First-principles data

PBEsol+D3 run on Al1 Ga1 N2 (P3m1, #156) finished: computed min. direct gap = 2.589 eV
GW (G0W0 from PBE) run on cubic perovskite lead metastannate finished: computed min. direct gap = 3.700 eV [observed: PbSnO3 (Fd-3m): band gap = 2.8 eV (powder, UV-vis diffuse reflectance)]
r²SCAN+rVV10 run on h-boron nitride (P63/mmc, #194) finished: computed min. direct gap = 4.151 eV [observed: BN (hexagonal layered, P63/mmc): smallest direct gap = 6.36 eV (film, 300 K, photocurrent excitation spectroscopy)]
PBEsol run on Al2 Ga1 In1 N4 (Pm, #6) finished: computed min. direct gap = 1.633 eV
MS2 run on cubic LaAlO3 (Pm-3m), -3% uniaxial strain along [001], other dimensions held finished: computed min. direct gap = 3.589 eV [observed: unstrained LaAlO3 (perovskite, R-3c): band gap = 5.6 eV]
LDA run on As1 Ga3 In1 P3 (Cm, #8), -2% biaxial strain in the (001) plane finished: computed min. direct gap = 0.775 eV
PBE0 run on wurtzite aluminium nitride, on the lattice of GaN finished: computed min. direct gap = 5.237 eV [observed: unstrained AlN (P63mc): band gap = 5.9 eV]
HSE06@PBE run on Al1 B1 N2 (P-6m2, #187) finished: computed min. direct gap = 3.679 eV
HSEsol run on Cd5S3Se2 (R3m) finished: computed min. direct gap = 1.584 eV
HSE06@PBE run on Mo1 S3 Se3 W2, nanosheet finished: computed min. direct gap = 2.158 eV
PBEsol run on mercury difluoride (HgF2) (P42/mnm, #136) (remark: doubtful) finished: computed min. direct gap = 1.972 eV
HSE06@PBE run on Cd1 S6 Zn5 (P3m1, #156) finished: computed min. direct gap = 2.636 eV
optB88-vdW run on In2 N5 Sc2 Y1 (Imm2, #44), -2% biaxial strain in the (001) plane finished: computed min. direct gap = 0.850 eV
PBE0@PBE run on Li3AlAs2Mo2O14 (P-1), +2.4% uniaxial strain along [001] finished: computed min. direct gap = 5.453 eV
HSE06@PBE run on Cd3 S2 Se1 (Cm, #8), -0.75% biaxial strain in the (100) plane finished: computed min. direct gap = 1.773 eV
PBE run on S6 Sn1 Zr2, nanosheet finished: computed min. direct gap = 1.121 eV
HSE06 run on Al1 In1 Mg1 O4 (R3m, #160), at 3 GPa finished: computed min. direct gap = 4.393 eV
AM05 run on alpha-PbO2-type SnO2 (Pbcn) finished: computed min. direct gap = 1.274 eV [observed: SnO2 (Pbcn): band gap = 3.74 eV (film, optical transmission)]
HSE06@PBE run on B1 C2 N1 (Pmm2, #25) finished: computed min. direct gap = 3.107 eV
HSE06@PBE run on C3 Ge1 Si2 (P3m1, #156) finished: computed min. direct gap = 4.101 eV
HSE06@PBE run on Ba2 Ca1 Mo1 O6 (I4/m, #87) finished: computed min. direct gap = 4.118 eV
revPBE run on Cd2SeTe (P3m1) finished: computed min. direct gap = 0.266 eV
PBE+D3(BJ) run on orthorhombic ZnSiN2 (Pna21), +1.5% uniaxial strain along [100] finished: computed min. direct gap = 3.666 eV
B3LYP run on O6 Pb2 Sn1 Ti1 (P4mm, #99) finished: computed min. direct gap = 3.672 eV
HSEsol run on H2 Li1 Na1 (P4/mmm, #123), -2% biaxial strain in the (001) plane finished: computed min. direct gap = 4.952 eV
HSE06 run on 2H-copper aluminum dioxide (P63/mmc, #194) finished: computed min. direct gap = 3.947 eV
HSEsol run on Pt2 S3 Se3 Ti1, nanosheet, on the lattice of SnPt2Se3S3 finished: computed min. direct gap = 0.373 eV
PBEsol run on Hf1 O8 Zr3 (Pmm2, #25), -2.4% uniaxial strain along [010], other dimensions held finished: computed min. direct gap = 4.215 eV
LDA run on chalcopyrite silver aluminum ditelluride, +0.75% biaxial strain in the (001) plane finished: computed min. direct gap = 0.810 eV [observed: unstrained AgAlTe2 (chalcopyrite, I-42d): band gap = 2.2 eV]
HSE06 run on S1 Se1 Zn2 (P3m1, #156), +2% biaxial strain in the (0001) plane finished: computed min. direct gap = 2.499 eV
r²SCAN+D3(BJ) run on CdI2-type magnesium diiodide finished: computed min. direct gap = 4.548 eV
LDA run on Al3PAs2 (P3m1), -0.5% biaxial strain in the (0001) plane finished: computed min. direct gap = 2.046 eV